With r2SCAN+rVV10, we obtain for MoCoCl5 (P4/n) a cell volume per atom of 22 Å³ per atom.

With DFT (PBE), we obtain for ZnNi3 (Pm-3m) a cell volume per atom of 11 Å³ per atom.

Calculations on U2Pt5In4 (P-3m1) with r2SCAN meta-GGA yield a cell volume per atom of 21 Å³ per atom.

With r2SCAN+U, we obtain for MnLiO2 (I-42d) a cell volume per atom of 10 Å³ per atom. In the lab, MnLiO2 (Pmmn) shows a volume of 9.23 Å³/atom (diffraction).

Calculations on Sr2NF (R-3m) with r2SCAN+rVV10 yield a cell volume per atom of 19 Å³ per atom.

Calculations on Co4Ca (I4/mmm) with DFT (PBE) yield a cell volume per atom of 15 Å³ per atom.

Calculations on In6Hg3Ir2Li (P6/mmm) with r2SCAN meta-GGA yield a cell volume per atom of 23 Å³ per atom.

Calculations on CrRb2O4 (C2/m) with r2SCAN meta-GGA yield a cell volume per atom of 19 Å³ per atom. Measurements on CrRb2O4 (Pnma) find a volume of 18.61 Å³/atom (diffraction).

With r2SCAN meta-GGA, we obtain for ScKO2 (R-3m) a cell volume per atom of 14 Å³ per atom.

With r2SCAN meta-GGA, we obtain for Ni2La9As8 (R-3m) a cell volume per atom of 28 Å³ per atom.

With r2SCAN+U, we obtain for CoSbO4 (P-421m) a cell volume per atom of 11 Å³ per atom.

With DFT (PBE), we obtain for HfCs2P2 (Ibam) a cell volume per atom of 38 Å³ per atom.